Calculated properties

Ta4CoP (P4/mcc) by GGA-PBE → net magnetic moment 0.00 μB/atom
magnesium metasilicate (MgSiO$_{3}$) (C2/m, monoclinic) by LDA (remark: without LO-TO splitting) → highest zone-center phonon frequency 1042 cm-1; vs measured: MgSiO3 (R-3): highest zone-centre phonon 802 cm⁻¹ (powder, 293 K, Raman spectroscopy)
Ge$_{4}$SSe$_{2}$Te (Cm, monoclinic) by PBE0@PBE → calculated band gap 1.89 eV
FePtNi2 (Pmm2), -0.75% uniaxial strain along [100] by SevenNet-l3i5 (machine-learned potential) → energy relative to the unstrained cell 0.341 meV/atom, uniaxial stress, positive in tension -1.157 GPa
AlInO$_{3}$ (Cm, monoclinic) by mBJ (remark: doubtful) → hole mass (harmonic mean over directions) 4.667 m_e
C$_{4}$HfNbTa$_{2}$ (Cmmm, orthorhombic), +3% axial strain in the [100] direction by GGA-PBE → longest distance from Hf to its first shell of neighbours 2.299 Å, mean transverse strain -0.699 %
Sb4S3Te3 (C2/m), +1.2% uniaxial strain along [001] by PBE+D3(BJ) → calculated band gap 0.00 eV
HfO$_{6}$Pb$_{2}$Ti (P4/mmm, tetragonal) by optB88-vdW (remark: doubtful: it includes the strain energy of another functional's geometry) → formation energy -2.72 eV/atom
CdMgSe$_{10}$Zn$_{8}$ (P3m1, trigonal), (10$\bar{1}$0) biaxial strain, ε = +1.5% by GGA-PBEsol → volume 23.6 Å³/atom
cubic BZO (Pm$\bar{3}$m, cubic), input structure: Amm2 (No. 38) by LDA (remark: doubtful: it includes the strain energy of another functional's geometry) → energy relative to the Pm-3m structure 0.02 meV/atom
As$_{2}$Ga$_{3}$P (Imm2, orthorhombic) by PET-OMAD-S (machine-learned potential) (remark: without LO-TO splitting) → highest zone-center phonon frequency 351 cm-1
MnRh6Co (P-6m2), -3.6% uniaxial strain along [1-100], other dimensions held by GGA-PBE → density of states within about 0.2 eV of the Fermi level 1.378 states/eV per atom, spin polarisation near the Fermi level -19.59 %, largest spin moment on one atom 2.840 μB, energy relative to the unstrained cell 23.04 meV/atom, uniaxial stress, positive in tension -15.72 GPa